Simulation summary

With PBEsol, we obtain for orthorhombic ZnGeN2 (Pna21) (+2.25% uniaxial strain along [100]) an average electron effective mass of 0.17 m₀.
With PBEsol, we obtain for rhombohedral strontium zirconium fluoride (SrZrF6) (R-3) (remark: doubtful) an average electron effective mass of 3.13 m₀.
Calculations on triclinic C4H5IN2O (P-1) with HSE06+D3(BJ) yield an average electron effective mass of 1.42 m₀.
Calculations on C6H4BrNO3 (P21/c) with r²SCAN+D3(BJ) yield an average electron effective mass of 2.32 m₀.
With HISS, we obtain for triclinic C3H6N8 (P-1) (-1% biaxial strain in the (001) plane) an average electron effective mass of 3.54 m₀.
With rVV10, we obtain for monoclinic C16H6F4N2O2 (P21/c) (at 6 GPa) (remark: doubtful: two programs disagree under rVV10) an average electron effective mass of 3.94 m₀.
With r2SCAN, we obtain for tetragonal barium strontium chloride (BaSrCl4) (P4/mmm) (+2.4% biaxial strain in the (110) plane) an average electron effective mass of 0.53 m₀.
With PBEsol, we obtain for Cu2GaAlS4 (I-4) (+3% uniaxial strain along [110], other dimensions held) an average electron effective mass of 0.17 m₀.
With GLLB-SC, we obtain for cubic sodium silver hafnium telluride (NaAg3HfTe4) (P-43m) (+2.4% uniaxial strain along [001], other dimensions held) an average electron effective mass of 0.33 m₀.
With PBEsol, we obtain for LaCu2BiO2S2 (Cmm2) an average electron effective mass of 0.58 m₀.
Calculations on Ba2HgMoO6 (Fm-3m) with r2SCAN yield an average electron effective mass of 2.65 m₀.
Calculations on C5H12O4 (I-4) with rVV10 yield an average electron effective mass of 0.84 m₀.
With r²SCAN+D3(BJ), we obtain for monoclinic Br2 Hf1 S2 (C2/m) (remark: doubtful) an average electron effective mass of 1.40 m₀.
With PBEsol, we obtain for wurtzite-stannite Cu2CdGeS4 (Pmn21) (-0.8% uniaxial strain along [001]) an average electron effective mass of 0.10 m₀.
With rev-vdW-DF2, we obtain for Sr2SnI6 (R-3m) an average electron effective mass of 0.40 m₀.
Calculations on hexagonal rubidium barium arsenide (RbBaAs) (P-62m) with MS-B86bl yield an average electron effective mass of 0.20 m₀.
Calculations on C5Cl3MnO5Sn (P21/c) (+2% biaxial strain in the (001) plane) with HSE06 yield an average electron effective mass of 1.78 m₀.
Calculations on alpha-KrF2 with r²SCAN+D3(BJ) yield an average electron effective mass of 1.08 m₀.
Calculations on trigonal Hg1 S6 Se2 Zn7 (P3m1) with r²SCAN-L yield an average electron effective mass of 0.18 m₀.
Calculations on tetragonal Cl2 O1 (I41/amd) (at 0.5 GPa) with EV93 yield an average electron effective mass of 1.17 m₀.
Calculations on Bi2O2Se (I4/mmm) (-0.8% uniaxial strain along [100]) with r2SCAN yield an average electron effective mass of 0.19 m₀. Measurements on unstrained Bi2O2Se (tetragonal anti-ThCr2Si2 type, I4/mmm) find an electron mass of 0.17 m_e (single crystal, in the basal plane, Shubnikov-de Haas).
With r2SCAN, we obtain for K2SeF2Cl4 (I4/mmm) an average electron effective mass of 0.79 m₀.
With rev-vdW-DF2, we obtain for epsilon-MoO3 (+4.5% shear strain between [100] and [010]) (remark: doubtful: two programs disagree under rev-vdW-DF2) an average electron effective mass of 1.00 m₀.
With r2SCAN, we obtain for orthorhombic barium gallium telluride (BaGa2Te4) (Cccm) an average electron effective mass of 0.27 m₀.